Crystal, Symmetry, Case, Functional, Remark, Result, expt.
Hf2ZrGeO8, Pmm2, -, DFT (r2SCAN), -, formation energy from the elements -3.10 eV/atom, -
hcp Ta, P6_3/mmc, -, DFT (PBE), -, DOS near EF (about ±0.2 eV) 1.231 states/eV per atom; average vF 5.167 10⁵ m/s, -
W-Re compound WRe, Cmmm, +1% equibiaxial strain in (100), EAM (force field), -, E_strain 3.865 meV per atom; average in-plane stress (tensile positive) 4.083 GPa, -
barium molybdenum sulfide (BaMoS4), I4_1/a, -, DFT-LDA, doubtful: it includes the strain energy of another functional's geometry, formation energy from the elements -1.08 eV/atom, -
CdSc2Te4, I-4, -, DFT (r2SCAN), -, lattice parameter along the a axis 6.405 Å; cell length c 12.77 Å; volumetric mass density 4.520 g cm⁻³; nearest-neighbor distance averaged over all atoms 2.807 Å; minimum first-shell distance around Cd 2.856 Å; first-shell Cd bond distance (max.) 2.856 Å, -
hafnium titanium silicide (HfTiSi2), Pmm2, -, DFT (PBEsol), -, formation energy from the elements -0.57 eV/atom, -
Pt-Ni compound PtNi, R-3m, at the lattice parameters of PtCu, DFT (PBE), -, DOS near EF (about ±0.2 eV) 1.456 states/eV per atom; average vF 3.328 10⁵ m/s; spin polarization around the Fermi energy -66.33 %; largest atomic spin magnetic moment 0.800 μB, "unstrained Ni0.5Pt0.5 (alloy, Fm-3m): ordered moment 0.28 μB (for Ni, magnetic diffuse neutron scattering)"
aluminum nitride (AlN), F-43m, -1.6% equibiaxial strain in (110), DFT (PBE), -, volumetric mass density 3.271 g cm⁻³; nearest-neighbor distance averaged over all atoms 1.884 Å; minimum first-shell distance around N 1.884 Å; first-shell N bond distance (max.) 1.897 Å; out-of-plane strain ε⊥ for the (110) orientation 0.821 %, "unstrained AlN (P63mc): density 3.3 g/cm³ (ceramic, AlN > 97%)"
Mn-Sn compound Mn3Sn, I4/mmm, -, DFT (PBE), -, DOS near EF (about ±0.2 eV) 0.604 states/eV per atom; average vF 2.623 10⁵ m/s; spin polarization around the Fermi energy -67.21 %; largest atomic spin magnetic moment 3.267 μB, "Mn3Sn (phase not stated): ordered moment 3 μB (for Mn, approximate, non-collinear 120 degree order)"
lanthanum aluminum boride (LaAl2B), P6_222, uniaxial strain ∥ [11-20]: +2%, DFT (PBE), -, cell length c 8.221 Å; volumetric mass density 4.467 g cm⁻³; nearest-neighbor distance averaged over all atoms 2.434 Å; minimum first-shell distance around B 2.202 Å; first-shell B bond distance (max.) 2.225 Å; strain averaged over the two transverse directions -0.570 %, -
scandium gallium aluminum nitride (ScGa2Al3N6), Cm, -, DFT (PBE), -, formation energy from the elements -1.06 eV/atom, -
Pt-Co-Al compound PtCo5Al2, R-3m, -, DFT (PBE), -, magnetic moment per atom 0.87 Bohr magnetons per atom, -
Y2HfSiO7, Cm, -, PW91, doubtful: it includes the strain energy of another functional's geometry, formation energy from the elements -3.46 eV/atom, -
B1 InP, -, at the lattice parameters of InAs, DFT-LDA, -, DOS near EF (about ±0.2 eV) 0.598 states/eV per atom; average vF 7.280 10⁵ m/s, -
aluminum antimonide (AlSb), I-4m2, -, PET-OMAD-S (machine-learned potential), -, average volume per atom 22.6 Å³/atom, AlSb (F-43m): volume 28.86 Å³/atom (diffraction)
In4Se3S, R3m, -1.6% equibiaxial strain in (0001), PBE+D3(BJ), -, CBM effective mass 0.09 m₀, -
NbTiSe3Te, P3m1, -0.75% equibiaxial strain in (0001), rev-vdW-DF2, -, average volume per atom 22.4 Å³/atom, -
tungsten molybdenum oxide (WMoO6), P2_1, +0.8% equibiaxial strain in (001), PBE0@PBE, -, calculated minimum vertical band gap 3.463 eV, -
Ta3NbC4, Cmmm, "+3% biaxial strain in the (001) plane, other dimensions held", DFT (PBEsol), -, nearest-neighbor distance averaged over all atoms 2.254 Å; minimum first-shell distance around Nb 2.268 Å; first-shell Nb bond distance (max.) 2.297 Å, -
Co-Ru-Al compound CoRuAl2, P4/mmm, -, DFT (PBE), -, DOS near EF (about ±0.2 eV) 0.534 states/eV per atom; average vF 4.133 10⁵ m/s, -
lithium copper bromide (LiCuBr2), P-4m2, +1.5% equibiaxial strain in (001), PBE+D3(BJ), without LO-TO splitting, maximum zone-center phonon frequency (no LO-TO splitting) 334 cm⁻¹, -
SrIn2SbP, P6_3mc, at the lattice parameters of CaIn2SbP, DFT (PBE), -, c44 24.13 GPa; Poisson's ratio (Hill) 0.287; polycrystalline longitudinal sound velocity 4.014 km/s; polycrystalline transverse sound velocity 2.194 km/s; elastic-constant Debye temperature TD 236.5 K, -
In3GaS4, -, "sheet, -1% biaxial strain in its plane", DFT (PBEsol), doubtful, minimum first-shell distance around Ga 2.344 Å, -
Be-Ni-In-Al compound Be2NiInAl2, Pm, 12 GPa, PET-MAD-S 1.6 (machine-learned potential), -, average volume per atom 13.2 Å³/atom, -